GaMn2Ti [Fm-3m], +2.4% biaxial (001) strain at constant perpendicular cell length by MACE-MPA-0 (machine-learned potential) (remark: without LO-TO splitting) => ω_max(Γ) 228 1/cm
potassium metagallate (KGaO2) [Pna21] by MACE-MPA-0+D3(BJ) (machine-learned potential) (remark: without LO-TO splitting) => ω_max(Γ) 730 1/cm
LaGeS [P4/nmm] by HSE06 => calculated band gap 0.00 eV
potassium sulfate (K2SO4) [I4/mmm] by RPA@r²SCAN => formation enthalpy -1.05 eV per atom; vs experimental value: K2SO4 (Pnma): formation enthalpy = -1438 kJ/mol
Ca3As2P [P-62m] by HSE06 => single-crystal elastic constant C33 108.4 GPa, single-crystal elastic constant C44 32.39 GPa, VRH Poisson's ratio 0.232, longitudinal sound speed in the polycrystalline material 5.458 km/s, aggregate shear-wave velocity VS 3.223 km/s, Debye temperature from elastic constants 360.7 K
PdPtAg2 [F222] by LDA (remark: doubtful: it includes the strain energy of another functional's geometry) => ΔE_mix vs. I41/amd PdAg and I41/amd PtAg 0.244 meV/atom
Al3In3NP5 [P3m1], +1% [1-100] uniaxial strain by r2SCAN => atomic volume 21.4 Å^3/atom
ordered PbS0.8Te0.2 [R-3m], under biaxial strain of +1% in the (11-20) plane by HSE06 => calculated band gap 0.85 eV
B8P5Sb3 [Pm] by r²SCAN+SOC (remark: doubtful: it includes the strain energy of another functional's geometry) => formation enthalpy -0.05 eV per atom
orthorhombic indium monosulfide [Pnnm] by PBEsol => lattice parameter a 4.384 angstrom, lattice parameter b 10.68 angstrom, length of lattice vector c 3.949 angstrom, ρ_calc 5.278 g/cm^3, mean nearest-neighbour (NN) spacing 2.516 angstrom, mean bond length at the In site for 4-fold coordination 2.609 angstrom; vs experimental value: a = 4.451, b = 10.65, c = 3.946 Å (orthorhombic, single crystal, 275 K, single-crystal X-ray diffraction, on the paper's own axes), density = 5.18 g/cm³
InZnMg2 [Cmmm] by r2SCAN => formation enthalpy -0.05 eV per atom
BiCsTe2 [R-3m] by r2SCAN (remark: doubtful: two programs disagree under PBEsol) => isotropic average of the lattice thermal conductivity tensor at 300 K 1.213 W/m-K, lattice thermal conductivity κ⊥ (normal to c) at 300 K 1.293 W/m-K, κL along the c axis at 300 K 1.052 W/m-K, average κL at 300 K (isotopically pure) 1.214 W/m-K
Al4GaN2As3 [I-4m2] by PBEsol => B0 101 GPa
PtRuSc2 [P4/mmm] by vdW-DF3-opt1 => atomic volume 16.6 Å^3/atom
GaYGe2 [P4/mmm] by PBEsol => lowest q = 0 optical phonon frequency ν_opt (minus sign if imaginary) 35.38 1/cm
In2CuAuTe4 [I-42m], same cell size and shape as AgCuIn2Te4 by r2SCAN => lowest q = 0 optical phonon frequency ν_opt (minus sign if imaginary) 25.16 1/cm